* Al₂As₃Ga (space group No. 119): GFN1-xTB (tight binding) shear modulus (Hill average) 28.41 GPa, Young's modulus (Hill average) 74.16 GPa
* GaInNSb (space group No. 8): vdW-DF-cx calculated band gap 0.00 eV
* wurtzite AlN, [112̄0] axis strained uniaxially by -2.4%: MEAM (force field) energy relative to the unstrained cell 3.945 meV/atom, uniaxial stress, positive in tension -5.280 GPa
* NbS₄Ta (space group No. 187), +2.4% biaxial strain parallel to (0001): rVV10 density of states within about 0.2 eV of the Fermi level 0.943 states/eV per atom, energy relative to the unstrained cell 16.12 meV/atom, mean in-plane stress, positive in tension 5.128 GPa
* AsRuSb (space group No. 31): PET-OMat-S (machine-learned potential) lowest optical phonon at the zone centre (negative if imaginary) 94.99 cm⁻¹
* hexagonal close-packed Zn: r2SCAN volume 14.3 Å³ per atom; vs experiment: volume = 15.21 Å³/atom (diffraction)
* AlB₇P₈ (space group No. 25): r2SCAN+D3(BJ) hole mass (harmonic mean over directions) 0.439 m_e
* NbW₃ (space group No. 123), shear strain of +4.5% between the [100] and [001] directions: PBEsol mean distance to the nearest neighbour 2.693 Å, shortest distance from W to its first shell of neighbours 2.693 Å, longest distance from W to its first shell of neighbours 2.809 Å